Simulation summary

Compound; Space group; System; Functional; Remark; Result; measured
VSnSe4; -; two-dimensional crystal, uniaxial strain εyy = +1%, y in-plane and ⊥ shortest lattice vector; HSE06 hybrid DFT; doubtful; net spin moment 0.19 μB per atom; -
GeF2; Pnma, no. 62; +1.5% (001) biaxial strain; PBE0@PBE; -; calculated minimum vertical band gap 6.318 eV; -
Ga8PAs7; Cm, no. 8; applied [001]–[010] shear of +1.8%; HSE06@PBE; -; calculated minimum vertical band gap 0.968 eV; -
Hf4C3N; Cmmm, no. 65; +3% [100] uniaxial strain, lateral dimensions fixed; DFT (PBE); -; DOS near EF (about ±0.2 eV) 0.166 states/eV per atom; -
Ge3Sn3N8; R-3m, no. 166; -; DFT (PBEsol); -; hole effective mass mh* harmonically averaged over directions 0.685 m_0; -
monoclinic GaAlO3; -; +3% [010] uniaxial strain, lateral dimensions fixed; DFT (PBE); -; me* 0.30 m_0; -
CsCoAs3O9; P1, no. 1; -; r2SCAN meta-GGA; -; net spin moment 0.21 μB per atom; -
MoB; I41/amd, no. 141; +3% (100) biaxial strain; r2SCAN meta-GGA; -; "lattice parameter c 17.49 Å; density ρ 8.243 g/cm^3; ⟨dNN⟩ 2.110 Å; distance from boron to the closest atom in its first coordination shell 1.852 Å; longest center-to-vertex distance in the B coordination polyhedron 1.916 Å; out-of-plane strain ε⊥ for the (100) orientation -1.800 %"; "unstrained MoB (tetragonal, I41/amd): a = 3.11, c = 16.95 Å; unstrained MoB (α, I41/amd): density 8.8 g/cm³"
PbSnO3; P4mm, no. 99; -; DFT-LDA; -; wavenumber of the lowest-lying optical phonon at the Brillouin zone centre (negative if imaginary) -77.43 cm^-1; -
BaFe2V2O8; P1, no. 1; -; r2SCAN meta-GGA; -; max. atomic spin moment ms 3.660 Bohr magnetons; -
K6ZnS4; P63mc; -; DFT (PBE); -; me* 0.35 m_0; -
L21 MoCo2Si; -; -; SevenNet-l3i5 (machine-learned potential); -; heat of formation -0.24 eV atom⁻¹; -
VWO5; I4mm, no. 107; pressure: 2.5 GPa; r2SCAN meta-GGA; -; "lattice parameter a 5.084 Å; lattice parameter c 8.809 Å; density ρ 4.592 g/cm^3; ⟨dNN⟩ 1.806 Å; distance from tungsten to the closest atom in its first coordination shell 1.807 Å; longest center-to-vertex distance in the W coordination polyhedron 1.867 Å"; -
InCuH2O2; P-4m2; at 2 GPa; PBE+D3(BJ); doubtful; DOS near EF (about ±0.2 eV) 0.094 states/eV per atom; -
W4FeNiB4; C2/m, no. 12; +3% (100) biaxial strain; DFT (PBEsol); -; "lattice parameter a 8.303 Å; unit cell dimension b 3.260 Å; lattice parameter c 8.644 Å; density ρ 14.04 g/cm^3; ⟨dNN⟩ 2.108 Å; distance from nickel to the closest atom in its first coordination shell 2.116 Å"; -
BaPbTi2O6; Amm2, no. 38; -0.75% (001) biaxial strain; DFT (PBE); -; volume 13.0 Å³/atom; -
TaNbCo4; F-43m; spins alternating (001) planes; DFT (PBE); -; "DOS near EF (about ±0.2 eV) 1.541 states/eV per atom; max. atomic spin moment ms 0.000 Bohr magnetons"; -
ErGa3; Pm-3m; at 10 GPa; AM05+U; -; volume 16.3 Å³/atom; ErGa3 (Pm-3m) at ambient pressure: volume 18.67 Å³/atom (diffraction)
LuNbP2I2; Pm; +4.5% biaxial strain in the (100) plane, other dimensions held; HSE06@PBE; -; calculated minimum vertical band gap 1.891 eV; -
FeB-type HfSi; -; +2.4% (100) biaxial strain; RPBE; -; DOS near EF (about ±0.2 eV) 0.228 states/eV per atom; -
SnSi2O6; C2, no. 5; -2.4% (001) biaxial strain; GW (G₀W₀@PBE); -; calculated E_gap 5.93 eV; -
CoNi3AgCd3; P4mm, no. 99; -; PET-OMat-S (machine-learned potential); -; "G_VRH 25.28 GPa; VRH Young's modulus 69.56 GPa; elastic constant C11 120.0 GPa; elastic constant C12 67.60 GPa; elastic constant C13 89.46 GPa; elastic constant C33 110.0 GPa"; -
InAuO; P4/mmm; -; SevenNet-0 (machine-learned potential); doubtful: it relaxed to a cell whose proportions differ from the given one's by over 8%; volume 17.6 Å³/atom; -
cubic CsPbBr3; -; -; DFT-LDA; -; hole effective mass mh* harmonically averaged over directions 0.117 m_0; CsPbBr3 (Pnma): hole mass 0.24 m_e (single crystal, angle-resolved photoelectron spectroscopy)
TaNbO5; P2/m, no. 10; -; DFT (PBEsol); -; "lattice parameter a 3.837 Å; unit cell dimension b 7.716 Å; lattice parameter c 6.766 Å; density ρ 6.097 g/cm^3; ⟨dNN⟩ 1.927 Å; conventional unit-cell parameter β 105.8 degrees"; -
ZrSeTe; P3m1, no. 156; at the lattice parameters of PtSeTe; LDA (VWN); doubtful: the average over energy may be far from the value at the Fermi level itself, and can even change the other way; DOS near EF (about ±0.2 eV) 0.345 states/eV per atom; -
SnSe2; -; two-dimensional crystal; SCAN; -; electron affinity χ 5.21 eV; -
PbSi5Ge6; Cm, no. 8; -; DFT (PBE); -; "density ρ 4.623 g/cm^3; ⟨dNN⟩ 2.439 Å; lattice parameter a 13.41 Å; unit cell dimension b 4.036 Å; lattice parameter c 11.50 Å; conventional unit-cell parameter β 115.3 degrees"; -
SiO2; Ima2; +2% uniaxial strain along [100]; HSE06@PBE; -; calculated minimum vertical band gap 7.718 eV; unstrained SiO2 (P42/mnm): optical gap 8.75 eV (single crystal, 290 K, optical absorption threshold)
tetragonal LiH2N; -; -3% (110) biaxial strain; HSE06@PBE; -; calculated minimum vertical band gap 5.138 eV; -
Si2CO6; C2, no. 5; uniaxial strain ε = +1.2% along [010]; GW (G₀W₀@PBE); -; calculated minimum vertical band gap 9.518 eV; -
Li3NbS4; P-43m, no. 215; -; PET-MAD-S 1.6 (machine-learned potential); -; volume 28.0 Å³/atom; -